Simulation summary

- hafnium titanium nitride (HfTi$_3$N) (space group Pmn2$_1$, #31): r2SCAN+rVV10, from the optical spectrum plasma frequency ω$_p$ of the free electrons 1.91 eV
- Al$_2$Sr$_2$SiO$_7$ (space group P2$_1$, #4): r2SCAN bulk modulus B$_0$ 106 GPa
- CuSbS (space group Pnma, #62): r2SCAN+rVV10 bulk modulus B$_0$ 67 GPa
- yttrium tungsten boride (YWB$_4$) (space group Pbam, #55): AMSET without the carriers' screening of phonons (r2SCAN's bands fitted to HSE06's, with spin-orbit coupling) hole mobility at 900 K (AMSET) 73 cm² V⁻¹ s⁻¹, maximum p-type power factor at 900 K from AMSET 70.9 μW/(cm K²), AMSET thermopower at 900 K for 10¹⁹ cm⁻³ hole doping 50 uV/K, peak p-type ZT at 900 K with an assumed lattice thermal conductivity 1.63, hole drift mobility along the second-best axis at T = 900 K from AMSET 31 cm² V⁻¹ s⁻¹, intrinsic hole–polar-phonon scattering rate at 900 K 30.5 per ps
- Sb$_4$O$_5$I$_2$ (space group P2$_1$/c, #14): r2SCAN+rVV10 shear modulus G 19 GPa, Young's modulus 48 GPa
- titanium tantalum selenide (TiTaSe) (space group P4/nmm, #129): vdW-DF-cx enthalpy of formation -0.78 eV per atom
- barium magnesium sulfide (BaMg$_2$S$_3$) (space group Immm, #71): r2SCAN+rVV10 min ω$_{opt}$(Γ) 77 cm^-1, maximum zone-center phonon frequency with LO-TO splitting 425 cm^-1
- GeSe2 (space group Fdd2): HSE06+D3 enthalpy of formation -0.28 eV per atom; vs experimental value: GeSe2 (phase not stated): formation enthalpy = -93.2 kJ/mol, or -0.32198 eV/atom (298.15 K)
- Ga$_2$TeS$_2$ (space group I4$_1$md, #109): TASK computed energy gap 3.11 eV
- chalcopyrite copper gallium telluride: r2SCAN+rVV10 lattice thermal conductivity along the most conductive direction at 300 K (BTE, r2SCAN) 13.16 W/m-K, Δκ$_L$/κ$_L$ from natural to isotopically pure composition (r2SCAN+vdW, 300 K) 2.08 %
- argutite (germanium dioxide): r2SCAN magnetic moment 0.00 μB per atom
- L12 Pt$_3$V: r2SCAN magnetic moment 0.35 μB per atom; vs experimental value: saturation moment per atom = 0.0253 μB (Cu3Au type, atomically ordered)
- chalcopyrite copper gallium sulfide: r2SCAN+rVV10 lattice thermal conductivity κ$_a$ at 300 K from r2SCAN BTE calculations 12.04 W/m-K, b-axis κ$_l$ at T = 300 K obtained by solving the BTE with the r²SCAN functional 12.04 W/m-K, lattice thermal conductivity κ$_L$ in the c direction at 300 K from the phonon BTE with the r2SCAN functional 13.53 W/m-K, phonon mean free path at 50% cumulative lattice thermal conductivity at 300 K (BTE, r2SCAN) 230.8 nm, average lattice thermal conductivity κ$_L$ at 300 K without isotope scattering (Boltzmann transport equation, r2SCAN) 12.63 W/m-K, four-phonon contribution to the total scattering rate of heat-carrying phonons at 300 K (BTE, r2SCAN) 14.0 %; vs experimental value: thermal conductivity = 9.3 W/(m K) (295 K)
- defect chalcopyrite zinc gallium telluride: HSE06 with spin-orbit coupling where it matters, at 300 K HSE06 hole DOS mass 0.57 mₑ
- Ruddlesden-Popper Mo$_2$Sr$_3$O$_7$ (space group I4/mmm, #139): r2SCAN ⟨σ$_{abs}$⟩/V over the 700–1350 nm band for a small sphere in H₂O 15.9 μm² per μm³, ⟨σ$_{abs}$⟩/V over the 400–700 nm band for a small sphere in H₂O 20.1 μm² per μm³
- yttrium aluminum nitride (Y$_3$AlN$_2$) (space group P6$_3$/mmc, #194): r2SCAN, with independent particles 365 nm k value of the film 1.36, 365 nm refractive index (RI) of the film 1.94
- hafnium nickel antimonide (Hf$_3$Ni$_3$Sb$_4$) (space group I$\bar{4}$3d, #220): r2SCAN computed direct band gap 0.84 eV
- cupromolybdite (Mo$_2$Cu$_3$O$_9$): r2SCAN+U computed energy gap 2.11 eV
- PbMg$_2$GeP$_4$ (space group I$\bar{4}$, #82): r2SCAN enthalpy of formation -0.30 eV per atom
- cesium telluride (Cs$_2$Te$_3$) (space group Cmc2$_1$, #36): G0W0 from r2SCAN (with r2SCAN's spin-orbit coupling added) computed minimum direct band gap (G0W0+SOC) 1.36 eV, computed minimum direct gap minus fundamental gap from G0W0 with spin-orbit coupling 0.00 eV
- Mg2SiO4 (space group Pnma): a learned potential, at 300 K with vibrations, on a structure that the potential relaxed and DFT didn't V(300 K) from an ML potential including phonons 10.35 A^3/atom; vs experimental value: volume = 10.36 Å³/atom (295 K, diffraction)
- cesium molybdenum selenide (CsMo$_6$Se$_7$) (space group R$\bar{3}$, #148), (10$\bar{1}$0) surface: r2SCAN work function 4.64 eV
- GdZnAl intermetallic (space group P6$_3$/mmc, #194): r2SCAN V/N 21.0 A^3/atom
- hafnium titanium oxide (Hf$_2$TiO$_6$) (space group P4$_2$/mnm, #136): HSE06, with a core hole and no reference average O 1s binding energy (HSE06, core hole) 526.70 eV
- paraelectric strontium bismuth tantalate (space group I4/mmm, #139): r2SCANh computed direct band gap 3.97 eV, computed electronic band gap E$_g$ with SOC included 3.02 eV, ρ$_{calc}$ 9.00 g/cm3, energy relative to competing phases 22 meV atom⁻¹; vs experimental value: SrBi2Ta2O9 (Cmc21): band gap = 3.94 eV (photoconductivity); SrBi2Ta2O9 (orthorhombic layered perovskite, Cmc21): density = 8.785 g/cm³ (theoretical density from lattice constants)
- tantalum iron germanide (TaFeGe) (space group Pnma, #62), (210) surface: r2SCAN work function 4.59 eV
- yttrium vanadium oxide (Y$_3$VO$_6$) (space group Ia$\bar{3}$, #206): r2SCAN+U (remark: the magnetic order is undecided) maximum local moment m$_{max}$ 1.62 Bohr magnetons, magnetic polarization J 0.17 T, energy of the lowest non-ferromagnetic order relative to the ferromagnetic state 0.0 meV per magnetic atom
- V$_2$Sb$_{24}$O$_{41}$ (space group P222, #16): HSE06 computed energy gap 2.96 eV
- half-Heusler ZnNiSb: PBEsol shear modulus G 42 GPa, Young's modulus 113 GPa
- NaPd2In4 (space group P4/mmm): r2SCAN bulk modulus B$_0$ 73 GPa
- titanium tin oxide (TiSnO$_4$) (space group Cmm2, #35): G0W0 with spin-orbit coupling computed energy gap 3.93 eV
- CdCu$_2$SiTe$_3$S (space group Cm, #8): DD-r2SCANH with spin-orbit coupling computed energy gap 1.20 eV